DFT results

When the (010) surface of GaAlP2 (Pmc21) (13.3 Å film) is calculated with PET-OMat-S (machine-learned potential), the specific surface energy is 0.80 J m-2.
When CoFe (Pm-3m) is calculated with MACE-MPA-0 (machine-learned potential), the cell volume per atom is 11.7 Å^3/atom. When it is measured, the volume is 11.66 Å³/atom (diffraction).